Formula  Symmetry  System  Theory  Computed electronic band gap [eV]  lab value
Ca2PtAu(010) surface  Amm2, No. 38  7.8 Å thick  HSE06  0.0  -
Hf3Pt2NiAl3(10-10) surface  P-62m, No. 189  18.3 Å thick  HSE06  0.0  -
Ti3In3Al2  P-62m, No. 189  -  HSE12s  0.0  -
Fe2Pd8Ag(100) surface  C2/m, No. 12  13.2 Å thick  PBEsol  0.0  -
Pb2SeTe  P2/m  (110) surface, 11.5 Å film  HSE12  1.3  bulk PbSe0.5Te0.5 (alloy, Fm-3m): band gap = 0.3 eV (300 K, optical gap)
AgCuIn2Se4  I-42m, No. 121  -  HSEsol  0.5  AgCuIn2Se4 (alloy, I-42d): band gap = 1.09 eV (film, 300 K, optical transmission)
RhPtCu2(11-20) surface  R3m, No. 160  6.6 Å thick  HSE12  0.0  -
TaPd8  I4/mmm, No. 139  -  HSE06  0.0  -